Computed values

We ran LDA on MgSiO3 in C2/m (+3% biaxial strain in the (100) plane) and found that its distance from silicon to the furthest atom in its first coordination sphere is 1.717 angstrom and its strain along the (100) plane normal is -2.812 %.

We ran revPBE on Hf₂ZrTiO₈ in I4̄2m, tetragonal and found that its computed VBM–CBM gap is 3.34 eV.

When MgSnS₂ in P4/nmm, tetragonal (pressure: 2 GPa) is calculated with GLLB-SC, the electron effective mass m* is 0.73 m₀.

We ran LDA on In₃Al₃N₄P₂ in P3m1, trigonal (pressure: 6 GPa) and found that its near-Fermi-level density of states (DOS, window half-width ≈ 0.4 eV) is 0.094 states/eV per atom.

We ran GGA-PBEsol on tetragonal barium titanate in P4mm, tetragonal (-1% biaxial strain parallel to (110)) and found that its volume is 12.6 Å^3/atom. In experiments on unstrained BaTiO3 (P4mm), the volume is 12.81 Å³/atom (298 K, diffraction).

We ran GGA-PBEsol on LaYTi₂O₆ in P4/mmm, tetragonal and found that its volume is 11.6 Å^3/atom.

When KBiHf₂O₆ in Pmm2, orthorhombic (pressure: 5 GPa) is calculated with GGA-PBEsol, the a is 4.037 angstrom, the lattice constant b is 8.209 angstrom, the length of lattice vector c is 4.116 angstrom, the theoretical density is 8.534 g/cm3, the average nearest-neighbor distance ⟨d_NN⟩ is 2.127 angstrom and the shortest K–neighbor distance in the first coordination shell is 2.820 angstrom.

We ran PBE+D3(BJ) on WMoS₂Se₂ in P6̄m2, hexagonal (+1.5% [11̄00] uniaxial strain) (remark: doubtful) and found that its static k value is 13.4.

When a two-dimensional crystal of YZrCl₂ (ε_biax = +3.6% in plane) is calculated with GGA-PBE, the frequency of the lowest Γ-point optical mode (negative values denote imaginary frequencies) is 74.69 cm^-1.

When Pt₁₀GaAlP₂ in Pmmm, orthorhombic is calculated with SevenNet-0 (machine-learned potential), the Hill-averaged shear modulus G_H is 31.84 GPa, the Hill Young's modulus E_H is 91.15 GPa, the VRH Poisson's ratio is 0.431, the aggregate compressional wave velocity V_P is 4.026 km s⁻¹, the transverse sound velocity v_t of the polycrystalline aggregate is 1.401 km s⁻¹ and the Debye temperature derived from elastic moduli is 190.5 K.

When AgAlSSe in Cc (-0.75% biaxial strain in the (010) plane) is calculated with PBEsol+D3(BJ), the computed minimum vertical band gap is 1.571 eV.

We ran r2SCAN+D4 on ordered Cd₀.₂₅Zn₀.₇₅S in P3m1, trigonal ((101̄0) plane strained biaxially by +1.5%, remaining dimensions unchanged) and found that its elastic strain energy is 4.987 meV atom⁻¹ and its average in-plane stress (tensile positive) is 2.479 GPa.